At the DFT (r2SCAN) level, the (100) tetragonal HfO2 surface (7.1 Å thick film) shows an ionization potential of 6.1 eV.

At the DFT-LDA level, a nanosheet of As2O3 in P21/c (2 ML) shows an ionization potential of 6.0 eV.

At the DFT-LDA level, a nanosheet of Bi2Te3 in R-3m (2 ML) shows an ionization potential of 5.2 eV. As measured, Bi2Te3 (R-3m) has an ionisation energy of 5.3 eV (photoemission threshold).

According to DFT (PBE), the (11-20) MgGeN2 surface in R3m (6.4 Å thick film) has an ionization potential of 5.1 eV.

According to TPSS, the (100) surface of TiBrCl in P4/nmm (11.5 Å film) has an ionization potential of 4.7 eV.

According to SCAN, the (11-20) ordered Sc0.5Al0.5N surface in R-3m (4.6 Å thick film) has an ionization potential of 3.7 eV.

At the DFT (PBE) level, the (10-10) ordered Na0.75Li0.25I surface in R-3m (6.5 Å thick film) shows an ionization potential of 4.4 eV.

At the hybrid DFT (HSE06) level, a nanosheet of Na2ReI4Br2 shows an ionization potential of 7.1 eV.

At the HSEsol level, a nanosheet of CdGeBr2Cl4 shows an ionization potential of 8.3 eV.

At the DFT (r2SCAN) level, the (100) surface of B3Al2As5 in C2 (4.1 Å film) shows an ionization potential of 4.7 eV.

According to DFT (PBE), the (11-20) In3Ga2P4As surface in R3m (6.2 Å thick film) has an ionization potential of 5.2 eV.

At the PBE0@PBE level, the (001) ordered Hf0.5Zr0.5O2 surface in P21 (15.6 Å thick film) shows an ionization potential of 6.1 eV.

According to DFT (PBE), the (100) GeSe2 surface in Fdd2 (12.7 Å thick film) has an ionization potential of 5.4 eV.

At the optB88-vdW level, the (110) cubic K3Sb surface in Fm-3m (17.4 Å thick film) shows an ionization potential of 2.0 eV. Experimentally, K3Sb (phase not stated) has an ionisation energy of 2.6 eV (film, effective photoemission threshold of photocathode).

At the PBE+D3(BJ) level, a nanosheet of ordered InTe0.5Se0.5 in R3m (1L) (remark: doubtful) shows an ionization potential of 5.3 eV.

At the PBE+D3 level, a nanosheet of ordered Al0.5Ga0.5Se (remark: doubtful) shows an ionization potential of 5.7 eV.

At the PBEsol+D3(BJ) level, the (110) 3C-GaP surface (13.5 Å thick film) shows an ionization potential of 5.3 eV. In experiments on it, the ionisation energy is 5.95 eV ((110) face).

According to optB86b-vdW, the (001) surface of rutile SnO2 in P42/mnm (6.5 Å film) has an ionization potential of 7.1 eV. Experimentally, SnO2 (P42/mnm) has an ionisation energy of 8.6 eV.

At the DFT (PBE) level, the (11-20) AgInAsI surface in R3m (4.3 Å thick film) shows an ionization potential of 5.3 eV.

At the r²SCAN+rVV10 level, a nanosheet of 3R-WS2 (1L) shows an ionization potential of 5.9 eV. Measurements on WS2 (R3m) find an ionisation energy of 5.74 eV (film, 1 layer).

At the PBE+D3(BJ) level, a sheet of 3R-MoSe2 in R3m (3 layers) (remark: doubtful) shows an ionization potential of 5.0 eV.

At the DFT (PBE) level, the (0001) surface of beta-Si3N4 in P63/m (4.4 Å film) shows an ionization potential of 6.0 eV.

According to DFT (PBEsol), the (010) BaAg2TiSe4 surface in I222 (7.5 Å thick film) has an ionization potential of 5.6 eV.

At the optB88-vdW level, the (100) Hf2N2O surface in C2/m (17.8 Å thick film) shows an ionization potential of 4.9 eV.

According to WC, the (11-20) CdSiCTe surface in R3m (7.8 Å thick film) has an ionization potential of 5.1 eV.

According to DFT (PBE), the (10-11) C surface in R-3 (H-terminated 13.4 Å slab) has an ionization potential of 3.9 eV.

According to HSEsol, the (010) surface of Sb2SSeTe in P21/m (6.1 Å film) (remark: doubtful: the cell's symmetry or starting geometry may have kept it from a lower structure) has an ionization potential of 5.0 eV.

At the PBE+D3(BJ) level, the (010) surface of MgGeAs2 in Pna21 (4.2 Å film) shows an ionization potential of 5.4 eV.

According to rSCAN, the (001) CsSrBr3 surface in Pnma (8.1 Å thick film) has an ionization potential of 6.7 eV.

According to PBEsol+D3(BJ), the (11-20) Ga2NAs surface in P3m1 (3.6 Å thick film) has an ionization potential of 5.3 eV.

According to DFT (PBE), the (11-20) surface of InGa2Al2As5 in R3m (4.1 Å film) has an ionization potential of 5.4 eV.

According to HSEsol, the (11-20) RbPb2AsBr2 surface in P-6m2 (6.4 Å thick film) has an ionization potential of 4.9 eV.